formula	space group	case	functional	remark	result	observed
ordered In0.5Ga0.5P0.5As0.5	R3m	P-site Ge (GeP), 1/7 substitution	PBEsol+D3(BJ)	doubtful: it includes the strain energy of another functional's geometry	substitution energy 1.51 eV	-
O3-NaTiO2	R-3m	neutral Na-on-Ti antisite, 28-atom cell, from the pure elements	PET-OMat-S (machine-learned potential)	-	defect formation energy 0.66 eV	-
intermetallic WSn2 (0001)	P6222	10.0 Å thick	r2SCAN	-	computed band gap 0.00 eV	-
NaCl-type InP (110)	-	9.8 Å thick	PBE	-	density of states within about 0.2 eV of the Fermi level 0.536 states/eV per atom	-
Si2GeC	P-4m2	-	PBE	-	density of states within about 0.4 eV of the Fermi level 0.142 states/eV per atom	-
CSi7	Amm2	neutral Si on the C site (SiC), supercell size: 32 atoms	PBEsol	-	mean outward shift of the defect site's first shell of neighbours 0.321 Å; largest shift of a host atom 0.343 Å	-
TaNb2BiO10	Amm2	neutral O vacancy (site 2 of 6), 28-atom cell	PBE	-	computed widest gap near the Fermi level 1.582 eV; computed gap between filled and empty levels 1.582 eV	-
niobium molybdenum tungsten telluride (NbMo2WTe8)	Pm	-	PBE+D3(BJ)	-	volume 24.5 Å³ per atom	-
intermetallic WMo6 (110)	C2/m	4.3 Å thick	PBE	-	work function 4.26 eV	-
ordered W0.5Mo0.5S1.25Se0.75	Cm	two-dimensional (2D) nanosheet, layer count 1	LDA	doubtful	ionization potential 5.69 eV	-
titanium niobium oxide (TiNbO4)	Cmmm	(010) face, 6.8 Å thick	PBEsol	-	mean distance to the nearest neighbour 1.906 Å; distance between the film's outermost nuclei 6.211 Å; shortest distance between two atoms 1.852 Å	-
strontium hafnium ruthenium oxide (Sr2HfRuO6)	P4/mmm	-	PBE	-	energy of formation -2.58 eV per atom	-
indium gallium aluminum nitride (In2GaAl3N6)	P31m	(10-10) face, 4.9 Å thick	PBE	-	ionization potential 4.95 eV	-
SrAl2Si2	P-3m1	In substituting for Si, 1 in 12	PBEsol	-	substitution energy 1.06 eV	-
ordered Al0.5Ga0.5As	Cm	Ga-site Hg (HgGa) (site 3 of 3), 1/9 substitution	revPBE+D3(BJ)	doubtful: it includes the strain energy of another functional's geometry	substitution energy 1.72 eV	-
oP10-FeB4 (010)	-	5.3 Å thick	LDA	doubtful: it includes the strain energy of another functional's geometry	surface energy 4.32 J/m²	-
osmium ruthenium boride (OsRuB4)	Pmm2	-	PET-OMat-S (machine-learned potential)	-	shear modulus (Hill average) 171.4 GPa; Young's modulus (Hill average) 428.7 GPa	-
AgP2BiSe6	R-3	two-dimensional (2D) nanosheet, 2-layer-thick film	r²SCAN+rVV10	-	ionization potential 5.74 eV	-
α-Al2O3	R-3c	-	PBEsol	-	volume 8.6 Å³ per atom	volume = 8.48 Å³/atom (diffraction)
bismuth vanadium carbide (BiVC2)	P3m1	two-dimensional (2D) nanosheet, layer count 1	PBE+D3(BJ)	-	density of states within about 0.2 eV of the Fermi level 0.531 states/eV per atom	-
L10 AuCu (110)	P4/mmm	10.0 Å thick	PBEsol	-	work function 4.92 eV	-
cubic SrF2	Fm-3m	Sr-site Ag (AgSr), 1/8 substitution	r2SCAN	-	lattice constant a 5.758 Å; mean distance from the doped site to its 8 nearest neighbours 2.425 Å; change in volume per atom -2.048 %	-
B20 RhSn (001)	-	5.1 Å thick	rSCAN	doubtful: it includes the strain energy of another functional's geometry	surface energy 1.00 J/m²	-
orthorhombic MgSiN2 (100)	-	7.9 Å thick	PET-OMat-S+D3(BJ) (machine-learned potential)	-	surface energy 2.31 J/m²	-